How well do first-principles methods describe SrDy2CuO5 (Pnma)?

Volume
- calculated, r²SCAN: 13.21 Å³/atom
- calculated, r2SCAN+U: 13.23 Å³/atom
- experiment: 13.41 Å³/atom (diffraction)